Simulation summary

Compound, Symmetry, Case, experiment, Functional, Remark, Result
Sr3Zn3BiAs2H3, R3, at 5 GPa, -, DD-r²SCANH, -, theoretical minimum vertical band gap 2.144 eV
ferroelectric orthorhombic zirconia, -, -, "ZrO2 (monoclinic, P21/c): highest zone-centre phonon = 753 cm⁻¹ (powder, Raman spectroscopy)", PBEsol, without LO-TO splitting, highest optical phonon frequency at Γ 711 1/cm
Cu2InAlTe2Se2, P1, -, -, PET-OMAD-S (machine-learned potential), -, ΔEf -0.36 eV/atom
Fe2AuC, C2/m, -, -, PET-OMat-S (machine-learned potential), -, maximum zone-centre vibrational frequency of the computational cell 702.5 1/cm
gallium(III) selenide, Pnma, -, "Ga2Se3 (cubic, F-43m): formation enthalpy = -408.8 kJ/mol (298 K)", r²SCAN+rVV10, -, ΔEf -0.59 eV/atom
Cd3STe2, P6_3mc, -, -, PBE0-1/3, -, theoretical minimum vertical band gap 2.185 eV
VMo3Cu4Al4, I4mm, at 4 GPa, -, LDA, -, DOS within ~0.4 eV of EF 0.488 states/eV per atom
Nb6InBi, Pm-3, -, -, r²SCAN+SOC, -, V/N 19.0 Å³/atom
Mg2Zn3STe4, R3m, +1% biaxial strain in the (11-20) plane, -, r2SCAN, -, strain perpendicular to the (11-20) plane -0.709 %
MoAl3, P6_3/mmc, on the lattice of TiAl3, -, PBEsol, -, DOS within ~0.2 eV of EF 0.786 states/eV per atom
MgCu2SiS4, Pmn21, +1% biaxial strain in the (001) plane, -, PBEsol, -, static dielectric constant ε0 9.0
Cd3In2O6, R3m, -, -, PBEsol, -, elastic tensor component C44 21.48 GPa; Voigt-Reuss-Hill Poisson ratio ν_VRH 0.408; aggregate compressional wave velocity VP 4.868 km/s; polycrystalline shear wave velocity 1.921 km/s; ΘD (elastic) 263.6 K